Calculated properties

At the HSE06 level, ordered SnS1.25Se0.75 (R3m) shows a computed largest energy gap near the Fermi level of 1.437 eV and a computed ε(lowest unoccupied) − ε(highest occupied) of 1.437 eV. Experiment gives SnS1.25Se0.75 (alloy, P-3m1) an optical gap of 1.71 eV (300 K, piezoreflectance). According to HSE06, a neutral P-on-N antisite in Al6PN2As3 (P31m) (36-atom cell) has a computed largest energy gap near the Fermi level of 0.836 eV and a computed ε(lowest unoccupied) − ε(highest occupied) of 0.836 eV. At the PBEsol level, ordered In0.8Ga0.2P (Cm) shows a computed largest energy gap near the Fermi level of 0.468 eV and a computed ε(lowest unoccupied) − ε(highest occupied) of 0.468 eV. When In0.8Ga0.2P (alloy, F-43m) is measured, the band gap is 1.54 eV (single crystal, 300 K, direct, absorption). According to PBEsol, a neutral vacancy on the O sublattice (next to 1 Ga and 3 Mg) in AlGaMgO4 (aluminum gallium magnesium oxide) (R3m) (28-atom cell) has a computed largest energy gap near the Fermi level of 2.707 eV and a computed ε(lowest unoccupied) − ε(highest occupied) of 2.707 eV. According to PBE, a neutral vacancy on the Hf sublattice in anatase hafnium dioxide (30-atom cell) has a computed largest energy gap near the Fermi level of 3.994 eV and a computed ε(lowest unoccupied) − ε(highest occupied) of 0.383 eV. In the lab, undoped HfO2 (phase not stated) shows a band gap of 5.9 eV. At the HSEsol level, Sc2Ge2Te5 (P-3m1) shows a computed largest energy gap near the Fermi level of 1.018 eV and a computed ε(lowest unoccupied) − ε(highest occupied) of 1.018 eV. According to PBEsol, a substitutional N impurity at the O site (site 2 of 4) in MgCdS2O8 (Amm2) (12.5% N) has a computed largest energy gap near the Fermi level of 2.268 eV and a computed ε(lowest unoccupied) − ε(highest occupied) of 0.281 eV. At the HSE06@PBE level, GeO2 (P43212) shows a computed largest energy gap near the Fermi level of 4.911 eV and a computed ε(lowest unoccupied) − ε(highest occupied) of 4.911 eV. As measured, GeO2 (rutile, P42/mnm) has a band gap of 4.68 eV. At the PBEsol level, a substitutional P impurity at the Te site (site 3 of 6) in a sheet of BiSb3Te6 (1 in 18) shows a computed largest energy gap near the Fermi level of 0.314 eV and a computed ε(lowest unoccupied) − ε(highest occupied) of 0.000 eV. At the LAK level, fergusonite YNbO4 (C2/c) shows a computed largest energy gap near the Fermi level of 4.232 eV and a computed ε(lowest unoccupied) − ε(highest occupied) of 4.232 eV. Measurements on YNbO4 (C2/c) find a band gap of 4.4 eV (transmittance). According to HSE06, SiSe2 (C2/c) has a computed largest energy gap near the Fermi level of 2.441 eV and a computed ε(lowest unoccupied) − ε(highest occupied) of 2.441 eV. Experiment gives SiSe2 (phase not stated) a band gap of 2.4 eV. According to LDA, neutral Se on the S site (site 1 of 3) in a sheet of HfSSe (27-atom cell) has a computed largest energy gap near the Fermi level of 0.473 eV and a computed ε(lowest unoccupied) − ε(highest occupied) of 0.473 eV. At the PBE0@PBE level, a substitutional Pb impurity at the Ca site in NaCl-type calcium monoselenide (1 in 16) shows a computed largest energy gap near the Fermi level of 3.907 eV and a computed ε(lowest unoccupied) − ε(highest occupied) of 3.907 eV. Experimentally, undoped CaSe (NaCl type, Fm-3m) has a band gap of 3.85 eV (single crystal, 2 K, indirect, X conduction band to Gamma valence band). According to PBEsol, neutral In on the Al site in ordered In0.75Al0.25N (Pm) (32-atom cell) has a computed largest energy gap near the Fermi level of 0.292 eV and a computed ε(lowest unoccupied) − ε(highest occupied) of 0.292 eV. According to HSE06, MgCoGeO4 (Imma) (remark: doubtful) has a computed largest energy gap near the Fermi level of 3.271 eV. At the HSE06@PBE level, a neutral vacancy on the Te sublattice (site 7 of 9) in a sheet of Bi5SbTe9 (30-atom cell) shows a computed largest energy gap near the Fermi level of 1.057 eV and a computed ε(lowest unoccupied) − ε(highest occupied) of 1.057 eV. At the HSE06@PBE level, a neutral Li vacancy in LiHS (Ama2) (48-atom cell) shows a computed largest energy gap near the Fermi level of 2.578 eV, a computed ε(lowest unoccupied) − ε(highest occupied) of 1.813 eV, a net spin magnetisation per cell of 1 μ_B and a maximum local spin moment of 0.251 μ_B. At the PBE+D3(BJ) level, neutral Sb on the Bi site in kyawthuite (bismuth antimonate) (36-atom cell) shows a computed largest energy gap near the Fermi level of 2.316 eV and a computed ε(lowest unoccupied) − ε(highest occupied) of 2.316 eV. According to PBE+D3, a substitutional In impurity at the Cd site in MgCdSSe (P3m1) (1 in 9) has a computed largest energy gap near the Fermi level of 1.503 eV and a computed ε(lowest unoccupied) − ε(highest occupied) of 0.000 eV. At the PBE level, a neutral vacancy on the S sublattice in a sheet of tungsten disulphide (36-atom cell) shows a computed largest energy gap near the Fermi level of 1.291 eV and a computed ε(lowest unoccupied) − ε(highest occupied) of 1.291 eV. At the HSE06 level, PbTiO3 (Cmm2) (under +1% of biaxial strain in the (110) plane) shows a computed largest energy gap near the Fermi level of 3.232 eV and a computed ε(lowest unoccupied) − ε(highest occupied) of 3.232 eV. According to r2SCAN, a neutral vacancy on the Se sublattice in GeSnSSe (R3m) (28-atom cell) (remark: doubtful: it relaxed to a cell whose proportions differ from the given one's by over 8%) has a computed largest energy gap near the Fermi level of 0.789 eV and a computed ε(lowest unoccupied) − ε(highest occupied) of 0.027 eV. At the r2SCAN level, a substitutional B impurity at the Si site in ordered Ge0.75Si0.25 (R-3m) (1 in 8) shows a computed largest energy gap near the Fermi level of 0.432 eV and a computed ε(lowest unoccupied) − ε(highest occupied) of 0.000 eV. At the PBE level, Au substituting for Zn (site 3 of 5) in Zn5S4Se (Cm) (1 in 15) shows a computed largest energy gap near the Fermi level of 1.252 eV and a computed ε(lowest unoccupied) − ε(highest occupied) of 0.000 eV. According to HSE06, Se substituting for Br in a sheet of AuBr (1 in 18) (remark: doubtful: the cells may be in different spin or electronic states, so their differences needn't come from the stated change) has a computed largest energy gap near the Fermi level of 2.280 eV. At the PBE0 level, F substituting for O (5-fold site) in RbNaH2O2 (Pm) (under +1% of biaxial strain in the (001) plane (on the ordered crystal's own axes), 25% F) shows a computed largest energy gap near the Fermi level of 2.155 eV, a computed ε(lowest unoccupied) − ε(highest occupied) of 0.755 eV, a net spin magnetisation per cell of 1 μ_B and a maximum local spin moment of 0.049 μ_B. At the r2SCAN+rVV10 level, Hf substituting for V (5-fold site) in NaV3O8 (P21/m) (16.7% Hf) shows a computed largest energy gap near the Fermi level of 1.490 eV and a computed ε(lowest unoccupied) − ε(highest occupied) of 0.000 eV. At the HSE06 level, a substitutional Cd impurity at the Ga site (site 4 of 4) in ordered GaSe0.5S0.5 (P3m1) (1 in 16) shows a computed largest energy gap near the Fermi level of 1.403 eV and a computed ε(lowest unoccupied) − ε(highest occupied) of 0.000 eV. At the PBEsol level, Te substituting for S in Zn2SSe (P-4m2) (1 in 8) shows a computed largest energy gap near the Fermi level of 1.241 eV and a computed ε(lowest unoccupied) − ε(highest occupied) of 1.241 eV. According to PBE, Ga6InAlN8 (gallium indium aluminum nitride) (P-42m) has a computed largest energy gap near the Fermi level of 1.657 eV and a computed ε(lowest unoccupied) − ε(highest occupied) of 1.657 eV. According to LDA, a substitutional As impurity at the Te site (next to 1 Bi and 2 Sb) in a sheet of Bi2Sb2SeTe5 (10% As) has a computed largest energy gap near the Fermi level of 0.681 eV and a computed ε(lowest unoccupied) − ε(highest occupied) of 0.000 eV. At the PBEsol level, N substituting for O in ZnO (F-43m) (6.25% N) shows a computed largest energy gap near the Fermi level of 0.537 eV and a computed ε(lowest unoccupied) − ε(highest occupied) of 0.000 eV. Experimentally, undoped ZnO (zinc blende, F-43m) has a band gap of 3.27 eV.